{"formula": "half-Heusler titanium cobalt antimonide", "sg": "F-43m", "xc": "RPBE", "elastic constant C33 [GPa]": 245, "elastic constant C44 [GPa]": 65.8, "elastic constant C66 [GPa]": 65.8}
{"formula": "ferrous aluminate spinel", "xc": "r2SCAN+rVV10", "elastic constant C33 [GPa]": 279, "elastic constant C44 [GPa]": 115, "elastic constant C66 [GPa]": 115, "expt.": "C44 133.5 GPa (single crystal, MHz ultrasonics)"}
{"formula": "pyrite-type platinum diantimonide", "sg": "Pa-3", "xc": "r2SCAN+rVV10", "elastic constant C33 [GPa]": 254, "elastic constant C44 [GPa]": 59.2, "elastic constant C66 [GPa]": 59.2, "expt.": "C44 59 GPa (pyrite, single crystal, 298 K, ultrasonic pulse-echo)"}
{"formula": "cubic ytterbium monoarsenide", "sg": "Fm-3m", "xc": "PBE+D3", "elastic constant C33 [GPa]": 169, "elastic constant C44 [GPa]": 16.7, "elastic constant C66 [GPa]": 16.7, "expt.": "C44 47 GPa (NaCl structure, single crystal, Brillouin scattering)"}
{"formula": "B27 iron monoboride", "xc": "vdW-DF3-opt2", "elastic constant C33 [GPa]": 525, "elastic constant C44 [GPa]": 206, "elastic constant C66 [GPa]": 199}
{"formula": "AlB2-type chromium diboride", "xc": "RPBE", "elastic constant C33 [GPa]": 396, "elastic constant C44 [GPa]": 141, "elastic constant C66 [GPa]": 227, "expt.": "C33 343.3 GPa (single crystal, 300 K, rectangular parallelepiped resonance), C44 143.1 GPa (single crystal, 300 K, rectangular parallelepiped resonance), C66 233.2 GPa (single crystal, 300 K, rectangular parallelepiped resonance)"}
{"formula": "rhombohedral elemental antimony", "xc": "HSE06+D3", "elastic constant C33 [GPa]": 62.5, "elastic constant C44 [GPa]": 61.1, "elastic constant C66 [GPa]": 47.4, "expt.": "C33 44.8 GPa (trigonal, single crystal, 298 K), C44 39.3 GPa (single crystal, 295 K), C66 34.2 GPa (single crystal, ultrasonic pulse echo)"}
{"formula": "cubic perovskite potassium trifluoronickelate", "xc": "optB86b-vdW", "elastic constant C33 [GPa]": 161, "elastic constant C44 [GPa]": 35.8, "elastic constant C66 [GPa]": 35.8}
{"formula": "tetragonal HgIn2Te4", "sg": "I-42m", "xc": "r2SCAN+D4", "elastic constant C33 [GPa]": 38.9, "elastic constant C44 [GPa]": 18.7, "elastic constant C66 [GPa]": 25.7, "expt.": "C33 44.7 GPa (defect stannite, single crystal, ultrasonic pulse superposition), C44 21.4 GPa (defect stannite, single crystal, ultrasonic pulse superposition), C66 24.1 GPa (defect stannite, single crystal, 77 K, ultrasonic)"}
{"formula": "bütschliite K2Ca(CO3)2", "xc": "optB88-vdW", "elastic constant C33 [GPa]": 55.5, "elastic constant C44 [GPa]": 12.5, "elastic constant C66 [GPa]": 43.4}
{"formula": "A15 trimolybdenum silicide", "sg": "Pm-3n", "xc": "rev-vdW-DF2", "elastic constant C33 [GPa]": 480, "elastic constant C44 [GPa]": 111, "elastic constant C66 [GPa]": 111, "expt.": "C44 130 GPa (single crystal, nanoindentation)"}
{"formula": "antifluorite diberyllium boride", "xc": "HSE06", "elastic constant C33 [GPa]": 257, "elastic constant C44 [GPa]": 135, "elastic constant C66 [GPa]": 135}
{"formula": "CdI2-type cobaltous bromide", "xc": "optB88-vdW", "elastic constant C33 [GPa]": 29.6, "elastic constant C44 [GPa]": 7.3, "elastic constant C66 [GPa]": 17.1}
{"formula": "Ta4AlC3 MAX phase", "xc": "MS2", "elastic constant C33 [GPa]": 396, "elastic constant C44 [GPa]": 188, "elastic constant C66 [GPa]": 155}
{"formula": "chalcopyrite copper aluminium disulphide", "xc": "vdW-DF-cx", "elastic constant C33 [GPa]": 119, "elastic constant C44 [GPa]": 47.6, "elastic constant C66 [GPa]": 47.0}
{"formula": "spinel ZnCr2S4", "sg": "Fd-3m", "xc": "SCAN", "elastic constant C33 [GPa]": 148, "elastic constant C44 [GPa]": 57.4, "elastic constant C66 [GPa]": 57.4}